Calculated properties

TiIr3 in P63/mmc
functional: r²SCAN
density of states within about 0.2 eV of the Fermi level: 0.748 states/eV per atom

WPt2Cu in P4/mmm, (110) surface, 7.8 Å film
functional: SOGGA
work function: 5.03 eV

Al3 La1 Mn1 in Pm3̄m
functional: HSE06
theoretical band gap: 0.00 eV

Co1 Ni4 Pd1 in P3m1, (112̄0)-oriented surface, 6.3 Å thick layer
functional: HSE06
remark: doubtful: the run may have ended in a false, metastable or unconverged electronic or spin state
work function: 4.14 eV

Ca1 Cu1 La1 Pd1 in Amm2, Ba_La center, 1 of 6 replaced
functional: r²SCAN
density of states within about 0.4 eV of the Fermi level: 0.632 states/eV per atom

Ca1 O4 Pd2 in I4₁/a, Ca_Pd (q = 0) center, 28-atom supercell, referenced to the pure elements
functional: r²SCAN
formation energy: -3.00 eV

Fe4Pt2Pd3 in C2/m
functional: r²SCAN
lattice constant a: 8.418 Å
lattice constant b: 3.817 Å
lattice constant c: 8.146 Å
density: 12.34 g/cm³
mean distance to the nearest neighbour: 2.648 Å
β of the conventional cell: 106.3 °

AlB2-type MoB₂, V_B (q = 0) center, simulation box of 24 atoms
functional: r²SCAN
mean outward shift of the defect site's first shell of neighbours: -0.019 Å
largest shift of a host atom: 0.099 Å

Mo1 Si6 Ta1 W1 in I4mm, Ta_W (q = 0) center, simulation box of 36 atoms
functional: optB88-vdW
density of states within about 0.4 eV of the Fermi level: 0.223 states/eV per atom

HgGeSe in P21/m, (100) surface, 7.9 Å film
functional: r²SCAN
remark: doubtful: this method may have relaxed the cell to another structure than the given one
electron affinity: 3.95 eV

tetragonal V₅Si₃
functional: r²SCAN
volume: 12.8 Å³/atom
expt.: volume 13.21 Å³/atom (diffraction)

Ni5 Pt4 in I4/mmm, (100)-oriented surface, 3.9 Å thick layer
functional: r²SCAN
theoretical band gap: 0.00 eV

Fe1 O8 Rb1 S2 in P3̄, V_O (q = 0) center (2-fold site), simulation box of 36 atoms
functional: HSE06
remark: not the ground state
mean outward shift of the defect site's first shell of neighbours: -0.327 Å
largest shift of a host atom: 0.530 Å

CoPtNiSi6 in P3m1, neutral Ni vacancy, 36-atom cell, from the pure elements
functional: LAK
remark: doubtful: it includes the strain energy of another functional's geometry
formation energy: 2.79 eV

C5 Hf2 Mo1 Ti2 in R3̄m, Bᵢ (q = 0) center, 40-atom supercell, referenced to the pure elements
functional: PBEsol
formation energy: 2.10 eV

SrPt2Ge in P63/mmc, (10-10) surface, 7.5 Å film
functional: PBEsol
work function: 3.74 eV

C3 Hf2 Zr2 in P1̄, V_C (q = 0) center (next to 4 Hf and 2 Zr), simulation box of 28 atoms
functional: PBEsol
density of states within about 0.4 eV of the Fermi level: 0.373 states/eV per atom

In3 Ru1 Y2 in P6₃/mmc
functional: r²SCAN
formation energy: -0.51 eV/atom

In5 Pt11 in P2/m, V_Pt (q = 0) center (site 1 of 7), simulation box of 32 atoms
functional: r²SCAN
density of states within about 0.4 eV of the Fermi level: 0.409 states/eV per atom

O8 P2 Sr1 V1 in C2/m, Se_O center (site 2 of 3), 1 of 24 replaced
functional: r²SCAN
net spin moment of the cell: 3 μB
largest spin moment on one atom: 0.874 μB

Nb1 S3 Se3 Ta3 in Pm
functional: LAK
density of states within about 0.4 eV of the Fermi level: 0.386 states/eV per atom

Ag6 Au5 Zn1 in Immm, (001)-oriented surface, 12.0 Å thick layer
functional: PBEsol
theoretical band gap: 0.00 eV

Ba1 Cu1 O2 in P3₁21, (101̄0)-oriented surface, 6.5 Å thick layer
functional: HSE06
remark: doubtful: it includes the strain energy of another functional's geometry
surface energy: 0.41 J/m2

Ge2 S1 Se1 in Cm
functional: HSE06
theoretical widest gap near the Fermi level: 0.449 eV
theoretical gap between filled and empty levels: 0.449 eV
expt.: Ge2 S1 Se1 (alloy, Pnma): band gap 1.38 eV (polarised absorption and photoreflectance)